Computed values

Task: estimate the HSE06@PBE result for Ge5SiN8 (Pm) (at 5 GPa).
Answer: theoretical minimum direct band gap 3.869 eV

Task: estimate the HSE06@PBE result for PbZnS2 (R3m).
Answer: theoretical minimum direct band gap 2.389 eV

Q: What does r2SCANh give for ordered Cd0.2Hg0.4Zn0.4Te (Imm2, #44) (+2.25% uniaxial strain along [100], other dimensions held)?
A: The theoretical minimum direct band gap is 0.948 eV.

Task: estimate the HSE result for Sc2CaZrO6 (R3).
Answer: theoretical minimum direct band gap 6.139 eV

Task: estimate the HSE03 result for SrCaTi2O6 (Cmmm) (-1% biaxial strain in the (001) plane).
Answer: theoretical minimum direct band gap 3.431 eV

Task: estimate the HSE result for Ga2CS (P3m1, #156).
Answer: theoretical minimum direct band gap 2.496 eV

Q: What does GGA-PBEsol give for ordered ZnS0.5Se0.5 (Cm, #8) (-0.5% biaxial strain in the (100) plane)?
A: The theoretical minimum direct band gap is 1.571 eV.

Q: What does HSE06@PBE give for the magnesium sulfide MgS (P6_3mc, #186)?
A: The theoretical minimum direct band gap is 4.362 eV.

Task: estimate the rSCAN result for the strontium scandium titanium oxide SrSc2TiO6 (R32, #155).
Answer: theoretical minimum direct band gap 2.677 eV

Q: What does GW (G0W0@PBEsol) give for the lithium aluminum oxide LiAlO2 (P3m1, #156)?
A: The theoretical minimum direct band gap is 4.338 eV.

Task: estimate the GGA-PBEsol result for ordered K0.5Li0.5TaO3 (R3, #146) (+3% uniaxial strain along [0001]).
Answer: theoretical minimum direct band gap 2.811 eV

Task: estimate the RPBE result for the scandium yttrium gallium nitride Sc3YGaN5 (R3m, #160).
Answer: theoretical minimum direct band gap 1.298 eV

Q: What does r2SCAN+D3(BJ) give for ordered Cd0.5Hg0.5Se (P3m1, #156) (remark: doubtful: the gap is so narrow that the bands may be crossed or inverted)?
A: The theoretical minimum direct band gap is 0.115 eV.

Task: estimate the HSE06@PBE result for a nanosheet of Sb2Te3.
Answer: theoretical minimum direct band gap 1.143 eV

Q: What does GGA-PBEsol give for Ba3B6Ge2O16 (P-1, #2) (-2% biaxial strain in the (001) plane)?
A: The theoretical minimum direct band gap is 4.480 eV.

Q: What does r²SCAN give for Na2SnCl6 (Fm-3m)?
A: The theoretical minimum direct band gap is 2.892 eV.

Task: estimate the GGA-PBEsol result for Na2Zn2CSe (P4mm) (+3% uniaxial strain along [110]).
Answer: theoretical minimum direct band gap 0.607 eV

Task: estimate the optB88-vdW result for HfSSe (P3m1, #156).
Answer: theoretical minimum direct band gap 1.626 eV

Q: What does PBE+D3(BJ) give for MgSnO2 (P4mm) (at 2 GPa)?
A: The theoretical minimum direct band gap is 1.751 eV.

Task: estimate the PBE0 result for AlB3N4 (P-6m2, #187).
Answer: theoretical minimum direct band gap 4.509 eV

Task: estimate the HSE result for Al3NPAs (P3m1, #156) (-1.2% uniaxial strain along [0001]).
Answer: theoretical minimum direct band gap 0.166 eV

In experiments on In6Se7 (P21/m), the smallest direct gap is 0.77 eV (300 K, microthermoreflectance).
Q: What does r2SCANh give for the indium selenide In6Se7 (P2_1/m, #11) (remark: doubtful)?
A: The theoretical minimum direct band gap is 0.666 eV.

Task: estimate the SCAN result for ordered Sc0.5In0.25Al0.25N (R-3m, #166) (-2% uniaxial strain along [0001]).
Answer: theoretical minimum direct band gap 2.666 eV

Task: estimate the GGA-PBE result for ordered K0.5Na0.5I (R-3m, #166) (+3% biaxial strain in the (0001) plane).
Answer: theoretical minimum direct band gap 3.636 eV

Task: estimate the GW (G0W0@PBE) result for the potassium telluride K2Te (Fm-3m, #225) (+1.8% shear strain between [001] and [110]).
Answer: theoretical minimum direct band gap 3.663 eV

Task: estimate the HSE06@PBE result for ordered MgSe0.5Te0.5 (R3m, #160).
Answer: theoretical minimum direct band gap 2.510 eV

Experiment gives MgSiN2 (Pna21) a smallest direct gap of 6.35 eV (film, optical transmittance).
Q: What does HSEsol give for MgSiN2 (P3m1, #156)?
A: The theoretical minimum direct band gap is 2.723 eV.

Task: estimate the HSEsol result for ordered WS0.5Se0.5Te (P3m1, #156).
Answer: theoretical minimum direct band gap 0.641 eV

In the lab, unstrained SiO2 (P42/mnm) shows an optical gap of 8.75 eV (single crystal, 290 K, optical absorption threshold).
Q: What does HSE06@PBE give for SiO2 (Ima2, #46) (+1.5% uniaxial strain along [100])?
A: The theoretical minimum direct band gap is 7.706 eV.

Q: What does HSE give for ordered Sn0.5Si0.5O2 (F-43m, #216) (on the lattice of TiSiO4)?
A: The theoretical minimum direct band gap is 5.639 eV.

Q: What does GGA-PBE give for Cs2SiS4 (C2/m) (on the lattice of Cs2SiSe4)?
A: The theoretical minimum direct band gap is 2.591 eV.

Q: What does GGA-PBEsol give for Cs2PdC2 (P-3m1)?
A: The theoretical minimum direct band gap is 1.714 eV.